Computed values

Crystal, Space group, System, Functional, Remark, Result, experiment
Si2CGe, Pmn21, -0.75% biaxial strain in the (001) plane, LDA, -, density of states within about 0.2 eV of the Fermi level 0.120 states/eV per atom, -
HfSnS3Se, P3m1, +2.4% uniaxial strain along [1-100], PBEsol, -, electron effective mass 0.45 m_e, -
LiInS2, P3m1, -, MS2, doubtful: it includes the strain energy of another functional's geometry, formation energy -0.7 eV/atom, -
Fe5Pt3Ni2, P2/m, -, MACE-MPA-0 (machine-learned potential), -, formation energy -0.2 eV/atom, -
H2PbNi2As2O10, C2/m, -, PBE, not the ground state, magnetic moment 0.1 μB/atom, -
cubic lead(II) zirconate, Pm-3m, started as Pmmm, PBE, -, volume 15 Å³/atom, "PbZrO3 (Pbam): volume 14.27 Å³/atom (100 K, diffraction)"
RbBr2Cl, P4/mmm, -, HSE06@PBE, -, calculated band gap 2.9 eV, -
ZrTiS3Se, P3m1, -, LDA, doubtful: it includes the strain energy of another functional's geometry, formation energy -1.5 eV/atom, -
MnP-type FeP, Pnma, +2% biaxial strain in the (010) plane, vdW-DF-C09, -, magnetic moment 0.0 μB/atom, -
CdPbTeSe, P-6m2, -, vdW-DF-C09, -, volume 37 Å³/atom, -
iron(III) oxychloride (FeOCl), P2/c, -1% uniaxial strain along [100], HSE03, -, largest spin moment on one atom 3.881 μB, -
AlBNP, P-6m2, -, HSE06@PBE, -, calculated band gap 1.3 eV, -
HfTiS2Se2, -, "two-dimensional structure, +2% biaxial strain in its plane", PBEsol, -, mean distance to the nearest neighbour 2.503 Å; height between the outermost atoms 3.187 Å; shortest distance from Se to its first shell of neighbours 2.572 Å; longest distance from Se to its first shell of neighbours 2.644 Å, -
RbAu4In6, P-6m2, -, r2SCAN, -, density of states within about 0.4 eV of the Fermi level 0.316 states/eV per atom, -
LiBiTi2O6, R3, -1.5% biaxial strain in the (0001) plane, PET-OMAD-S (machine-learned potential), -, "energy relative to the unstrained cell 4.356 meV/atom; mean in-plane stress, positive in tension -4.152 GPa", -
TaNb2N3, Immm, -, PBE, -, formation energy -1.0 eV/atom, -
Co3NiGe4, R3, "+1.6% biaxial strain in the (0001) plane, other dimensions held", PET-OMAD-S (machine-learned potential), -, "energy relative to the unstrained cell 7.019 meV/atom; mean in-plane stress, positive in tension 5.564 GPa", -
WGeO4, Pnna, -, r2SCAN+rVV10, -, formation energy -2.0 eV/atom, -
Ge4TeSe3, R3m, +1.2% uniaxial strain along [0001], PET-MAD-S 1.6 (machine-learned potential), doubtful: it relaxed to a cell whose proportions differ from the given one's by over 8%, "energy relative to the unstrained cell 0.174 meV/atom; uniaxial stress, positive in tension 0.127 GPa", -
Pt2Ga3Sn, R3m, -, PET-MAD-S 1.6 (machine-learned potential), -, lowest optical phonon at the zone centre (negative if imaginary) 41.68 cm⁻¹, -
NaSnP, P63mc, +2% biaxial strain in the (10-10) plane, PET-OMAD-S (machine-learned potential), -, "energy relative to the unstrained cell 3.852 meV/atom; mean in-plane stress, positive in tension 1.192 GPa", -
antiperovskite MnFe3N, -, -1% uniaxial strain along [110], revPBE, -, magnetic moment 1.9 μB/atom, -
MnFePdNi, P4mm, -, PET-OMat-S (machine-learned potential), -, volume 13 Å³/atom, -
Cd3ZnTe4, Cm, +3% biaxial strain in the (001) plane, PBEsol, -, calculated band gap 0.5 eV, -
Au2AgSn, P-6m2, -, PBE, -, density 12.84 g/cm³; mean distance to the nearest neighbour 2.939 Å; lattice constant a 3.120 Å; lattice constant c 9.523 Å; mean distance from the Sn site to its 12 nearest neighbours 3.100 Å, -
NaYGe2O6, P4/mmm, -, HSE06@PBE, -, calculated band gap 2.7 eV, -
In2Ga3As5, R3m, -, PBEsol, without LO-TO splitting, highest zone-center phonon 261 cm-1, "In0.4Ga0.6As (alloy, F-43m): highest zone-centre phonon 260 cm⁻¹ (far-infrared reflectivity)"
Pb3ZrNb2O9, P4/mmm, +1% biaxial strain in the (001) plane, r2SCAN, -, lattice constant a 4.131 Å; lattice constant c 12.22 Å; density 8.300 g/cm³; mean distance to the nearest neighbour 2.211 Å; shortest distance from Zr to its first shell of neighbours 2.065 Å; longest distance from Zr to its first shell of neighbours 2.097 Å, -
MoCoAl10, R-3, +1.6% biaxial strain in the (0001) plane, PET-OMat-S (machine-learned potential), -, volume 15 Å³/atom, -
Cs2PdF6, Fm-3m, +2% uniaxial strain along [111], SCAN, -, electron effective mass 3.25 m_e, -
BAlAsSb, Pmm2, +0.5% uniaxial strain along [010], PBEsol, -, calculated band gap 0.0 eV, -
elemental iron (Fe), I4/mmm, -, WC, -, volume 10 Å³/atom, Fe (Im-3m): volume 11.73 Å³/atom (diffraction)